Computed values

Within LDA, Ba2CaMoO6 (space group I4/m) is found to have a lattice constant a of 5.812 Å and a unit cell dimension c of 8.336 Å. As measured, it has a = 5.906, c = 8.388 Å (tetragonal tilted double perovskite (a0a0c-), 100 K, synchrotron X-ray powder diffraction).